Computed values

| formula | symmetry | case | functional | remark | result | experimental value |
|---|---|---|---|---|---|---|
| ruthenium boride Ru2B3 | P63/mmc | O(B) defect (6-fold site), 1 in 24 | hybrid DFT (HSE06) | - | substitution energy 3.29 eV | - |
| TiMo3Te8 | Pmm2 | neutral Mo vacancy (site 3 of 3), 24-atom cell, from the pure elements | rVV10 | - | defect formation energy 1.46 eV | - |
| Sc4PdAg3 | P4/mmm | (110) surface, 7.1 Å film | HSE03 | doubtful: it includes the strain energy of another functional's geometry | surface energy 1.22 J/m² | - |
| barium strontium tin sulfide BaSr3SnS5 | Cm | - | DFT-PBEsol | doubtful | mean electron mass 0.44 electron masses | - |
| Be2GeSiAs4 | I-4 | - | SCAN | - | energy of formation -0.27 eV per atom | - |
| magnesium aluminum oxide MgAl10O16 | R3m | - | DFT (r2SCAN) | - | lattice constant a 5.656 Å; lattice constant c 27.09 Å | - |
| palladium zirconium antimonide PdZrSb2 | - | (100)-cut slab, about 8 Å thick (on the ordered crystal's own axes), with Sn for the outermost Sb | mBEEF | - | work function 4.36 eV | - |
| Tl2RuCl2Br4 | C2/m | (001) surface, 11.6 Å film | DFT (r2SCAN) | - | mean distance to the nearest neighbour 2.620 Å; distance between the film's outermost nuclei 9.199 Å; shortest distance between two atoms 2.277 Å | - |
| keatite (SiO2) | - | - | DFT (r2SCAN) | doubtful | lattice constant c 8.854 Å | a = 7.462, c = 8.596 Å (powder, 298 K, synchrotron X-ray diffraction) |
| Sr-Zn-In-Al compound Sr2Zn3InAl4 | P-4m2 | neutral V(Al) defect (site 2 of 3), 30-atom cell, from the pure elements | MACE-MPA-0 (machine-learned potential) | - | defect formation energy 1.20 eV | - |
| Sr4Sn3Ge | Pmm2 | - | MACE-MPA-0 (machine-learned potential) | - | volume 33.6 Å³ per atom | - |
| MgPt2In | - | (100) film, about 8 Å thick ({110} on the underlying tetragonal axes), with Sn for the outermost In | vdW-DF2 | - | calculated band gap 0.00 eV | - |
| francium sodium iron chloride Fr2NaFeCl6 | Fm-3m | neutral O(i) defect, 30-atom cell | DFT (r2SCAN) | - | calculated widest gap near the Fermi level 1.130 eV; calculated gap between filled and empty levels 1.130 eV | - |
| Ni-Cu-Al compound Ni2Cu3Al3 | P-62m | Ga(Al) defect, 1 in 9 | DFT (r2SCAN) | - | lattice constant a 6.497 Å; lattice constant c 2.699 Å; mean distance from the doped site to its 12 nearest neighbours 2.594 Å; change in volume per atom 0.071 % | - |
| IrRhNi2 | P4mm | Cu substituting for Ni (next to 4 Ir and 8 Ni), 1 in 16 | MACE-MPA-0 (machine-learned potential) | - | substitution energy 0.15 eV | - |
| Y4Au3Al | Pmm2 | Zn substituting for Au (site 1 of 3), 1 in 12 | DFT (r2SCAN) | - | lattice constant a 3.778 Å; lattice constant b 4.571 Å; lattice constant c 11.15 Å; mean distance from the doped site to its 9 nearest neighbours 3.025 Å; change in volume per atom -0.101 % | - |
| okayamalite (Ca2B2SiO7) | - | - | DFT (r2SCAN) | - | volume 10.1 Å³ per atom | volume = 10.19 Å³/atom (diffraction) |
| NbMo3 | P4/mmm | neutral Nb vacancy, 32-atom cell, Nb-rich | hybrid DFT (HSE06) | doubtful: it includes the strain energy of another functional's geometry | defect formation energy 5.34 eV | - |
| Ag-Al compound Ag4Al3 | - | (100)-cut slab, about 11 Å thick ({211} on the underlying cubic axes), with Cu for the outermost Ag | DFT-PBEsol | - | calculated band gap 0.00 eV | - |
| Y2O2BrI | P4mm | Te(Br) defect, 1 in 4 | DFT (LDA) | doubtful: differences from other cells or methods may come from unequal k-meshes, smearings or other settings | largest spin moment on one atom 0.360 μB | - |
| Au2InSn | R3m | (11-20) surface, 7.9 Å film | HISS | - | density of states within about 0.2 eV of the Fermi level 0.299 states/eV per atom | - |
| Ca-Mg-Zn compound Ca3Mg7Zn2 | C2/m | neutral V(Mg) defect (6-fold site), 36-atom cell, from the pure elements | hybrid DFT (HSE06) | doubtful: it includes the strain energy of another functional's geometry | defect formation energy 0.99 eV | - |
| lithium yttrium fluoride LiYF4 | I41/a | - | WC | doubtful | hole mass (harmonic mean over directions) 7.227 m_e | - |
| zirconium niobium iron phosphide ZrNb3Fe4P4 | Pm | - | mBEEF | - | energy of formation -0.84 eV per atom | - |
| chromium vanadium molybdenum nitride CrV2MoN4 | P3m1 | (11-20) face, 5.5 Å film | PET-OMat-S (machine-learned potential) | - | surface energy 2.37 J/m² | - |
| TaTi5C4Si2 | P-3m1 | substitutional vanadium impurity at the titanium site (site 1 of 3), 1 in 20 | DFT (r2SCAN) | - | lattice constant a 3.075 Å; lattice constant c 17.71 Å; mean distance from the doped site to its 3 nearest neighbours 2.028 Å; change in volume per atom -0.646 % | - |
| Fe-Co-Pt-Ni compound Fe2Co2PtNi7 | P4/mmm | Ag(Pt) defect, 1 in 4 | DFT (r2SCAN) | - | density of states within about 0.4 eV of the Fermi level 0.789 states/eV per atom; spin polarisation near the Fermi level -63.04 %; net spin moment of the cell 58.41 μB; largest spin moment on one atom 3.094 μB | - |
| Ga3AlBAs5(010) | Cm | 3.9 Å film | WC | doubtful: it includes the strain energy of another functional's geometry | surface energy 0.56 J/m² | - |
| HfZr2PtAu2Al3 | Amm2 | - | DFT (r2SCAN) | - | lattice constant a 4.112 Å; lattice constant b 11.67 Å; lattice constant c 6.793 Å | - |
| Sr2ZnPAs | - | (100)-cut slab, about 14 Å thick (on the ordered crystal's own axes), with Bi for the outermost P | EV93 | - | work function 2.80 eV | - |
| TaSn3S4Se4 | P2/m | As(S) defect (next to 2 Sn and 1 Ta), 1 in 8 | optB88-vdW | - | density of states within about 0.4 eV of the Fermi level 0.194 states/eV per atom | - |
| Mn-Co-Ni compound Mn2Co5Ni | I4/mmm | Li(Mn) defect, 1 in 8 | DFT-PBEsol | doubtful: it relaxed to a cell whose proportions differ from the given one's by over 8% | density of states within about 0.4 eV of the Fermi level 1.357 states/eV per atom; spin polarisation near the Fermi level -46.29 %; net spin moment of the cell 0.137 μB; largest spin moment on one atom 2.453 μB | - |